DFT results

Pb2ScSbO6 (P312); hybrid DFT (HSE06); computed band gap 4.17 eV
Cu4TiS4 (I-42m); hybrid DFT (HSE06); computed band gap 2.38 eV
CuGeLi$_{2}$ (F-43m); DFT (r2SCAN); computed band gap 0.00 eV
SSb$_{2}$Se$_{2}$ (P2$_{1}$/m); DFT (r2SCAN); computed band gap 0.89 eV; vs expt.: SSb2Se2 (alloy, Pnma): band gap = 1.25 eV (nanostructure, optical absorption)
BrInPb$_{3}$S$_{3}$ (R3m); r2SCAN+rVV10; computed band gap 0.45 eV
LuTiO3Cl (C2/m); hybrid DFT (HSE06); computed band gap 4.80 eV
LiP$_{2}$Pd$_{2}$Y (P6$_{3}$/mmc); DFT (PBEsol); computed band gap 0.00 eV
Au2PbP2 (Cmcm); DFT (r2SCAN); computed band gap 0.00 eV